We ran SCAN on the lanthanum potassium oxide LaKO2 [No. 194] (at p = 1.5 GPa) and found that its volume is 21.6 Å³/atom. Experiment gives LaKO2 (R-3m) at ambient pressure a volume of 18.49 Å³/atom (diffraction).
When ordered CdS0.25Se0.5Te0.25 [No. 6] is calculated with PBEsol, the average distance from the Cd site to its 4 nearest neighbors is 2.652 Å.
We ran PET-OMat-S (machine-learned potential) on Nb4C3Ge [P63/mmc] and found that its elastic stiffness c44 is 161.8 GPa, its ν_VRH is 0.256, its polycrystalline longitudinal elastic wave velocity v_l is 7.357 km/s, its polycrystalline transverse sound velocity is 4.214 km/s and its Debye temperature derived from elastic moduli is 593.0 K.
We ran LDA on YInSc2Al2N6 [C2] (+0.8% uniaxial strain along [010]) and found that its calculated minimum direct energy gap is 1.882 eV.
When the sodium bismuth lead oxide NaBiPb2O6 [No. 99] is calculated with PBE, the volume is 16.8 Å³/atom.
When the lanthanum nickel tin oxide La2NiSnO6 [No. 14] is calculated with PBE, the minimum distance from O to its nearest neighbors is 2.091 Å and the longest O–neighbour distance in the first coordination sphere is 2.121 Å.
When the hafnium platinum sulfide HfPtS4 [No. 10] is calculated with SevenNet-0+D3(BJ) (machine-learned potential), the lowest zone-center optical phonon frequency (negative if imaginary) is 42.48 1/cm.
We ran PBE on half-Heusler TiPtGe [F-43m] (+0.8% biaxial strain in the (001) plane) and found that its volume is 18.1 Å³/atom.
We ran PBEsol on the niobium oxide NbO2 [No. 88] ((001) in-plane biaxial strain of -1.5%) (remark: doubtful: the gap is so narrow that the bands may be inverted) and found that its reciprocal of the direction-averaged inverse hole effective mass is 1.165 m0.
When Mg2CdZnTe4 [P1] is calculated with r2SCAN+D3(BJ)-ATM (remark: doubtful: it includes the strain energy of another functional's geometry), the formation enthalpy is -0.77 eV atom⁻¹.
We ran PBE+U on ordered Cs0.5Na3.5NiO3 [No. 12] and found that its magnetic moment per atom is 0.00 μB/atom.
When VHf6SiC4 [No. 187] is calculated with rSCAN, the calculated E_gap is 0.00 eV.
When orthorhombic NiTiSi [No. 62] ((001) in-plane biaxial strain of -2%) is calculated with PBEsol, the electronic DOS in a window of about ±0.4 eV centered on the Fermi energy is 0.503 states/eV per atom, the energy relative to the unstrained structure is 11.69 meV/atom and the direction-averaged in-plane stress σ_ip (positive for tension) is -7.511 GPa.
We ran PBE on ordered Si1.5Ge1.5N4 [No. 6] ((001) in-plane biaxial strain of +2.4%) and found that its volume is 12.0 Å³/atom.
When HfGeO4 [P-4m2] is calculated with PBEsol, the volume is 10.4 Å³/atom. When HfGeO4 (I41/a) is measured, the volume is 10.34 Å³/atom (diffraction).
We ran PBE on theta-Al2O3 ((001) in-plane biaxial strain of +4.5%) and found that its lattice parameter a is 12.46 Å, its lattice constant b is 3.074 Å, its c-axis lattice parameter is 5.585 Å, its ρ is 3.273 g cm⁻³, its average nearest-neighbor distance ⟨d_NN⟩ is 1.824 Å and its minimum distance from O to its nearest neighbors is 1.775 Å. As measured, Al2O3 (C2/m) has a = 11.86, c = 5.63 Å (powder, X-ray diffraction, on the paper's own axes). As measured, unstrained Al2O3 (θ, C2/m) has a density of 3.56 g/cm³ (293 K).
When ordered Mg0.5Cd0.5Se0.75Te0.25 [No. 25] is calculated with SevenNet-l3i5 (machine-learned potential), the lowest zone-center optical phonon frequency (negative if imaginary) is 36.06 1/cm.
When WTi4C2N3 [No. 160] is calculated with PET-MAD-S 1.6 (machine-learned potential), the incompressibility is 260 GPa.
When the zirconium tantalum carbide ZrTaC2 [No. 25] is calculated with PBE, the longest Ta–neighbour distance in the first coordination sphere is 2.290 Å.
When InYSi2O7 [No. 5] (-2% uniaxial strain parallel to [001]) is calculated with HSE06@PBE, the calculated minimum direct energy gap is 5.227 eV.
When the zinc tin oxide ZnSnO3 [No. 161] ((0001) in-plane biaxial strain of -3.6%) is calculated with PBE0@PBE, the calculated E_gap is 3.66 eV. As measured, unstrained ZnSnO3 (R3c) has a band gap of 3.4 eV.
When the indium nitride InN ((11-20) in-plane biaxial strain of -1%) is calculated with PBEsol (remark: without LO-TO splitting), the highest phonon wavenumber at q = 0 (without LO–TO splitting) is 568 1/cm. In experiments on InN (F-43m), the highest zone-centre phonon is 457 cm⁻¹ (film, Raman scattering).
When cubic SrRuO3 [Pm-3m] is calculated with HSE06+D3(BJ)-ATM, the calculated E_gap is 0.00 eV. As measured, SrRuO3 (phase not stated) has a band gap of 0 eV (metallic, no gap).
When ordered GeZr0.5Ti0.5O3 [No. 25] is calculated with LDA (remark: without LO-TO splitting), the highest phonon wavenumber at q = 0 (without LO–TO splitting) is 806 1/cm.